Crystal & Symmetry & Method & Volume [Å³ per atom] & observed \\
\hline
Cu5Ni2O7 & #2 & r2SCAN & 9.7 & - \\
AgF3 & #227 & r2SCAN & 21.1 & - \\
VMoCl6 & #43 & r²SCAN+U+rVV10 & 23.9 & - \\
RbVCl6 & #216 & PBE & 33.0 & - \\
Ba2LuNbO6 & #148 & HSE06 & 14.7 & - \\
BaFeO2 & #63 & r²SCAN+U & 17.3 & - \\
Sr2CoO2Br2 & #139 & r²SCAN+U+rVV10 & 19.4 & - \\
Ga3AsSe3 & #8 & r²SCAN+rVV10 & 24.1 & - \\
K2Sr8O9 & #166 & r2SCAN & 19.4 & - \\
Fe3CoGe4 & R3 & r2SCAN & 12.7 & - \\
(SO2)(SOF2) & #2 & r²SCAN+D4 & 17.1 & - \\
Sr2MgGe2O7 & C2/c & r2SCAN & 13.1 & - \\
KCrSn2O6 & #10 & r²SCAN+U & 15.6 & - \\
CdAl2S4 & #112 & r2SCAN & 22.8 & CdAl2S4 (I-4): volume 22.82 Å³/atom (diffraction) \\
Zr3FeAl3Si2 & #189 & r2SCAN & 16.5 & - \\
BaAs & Pnma & PBE & 33.9 & - \\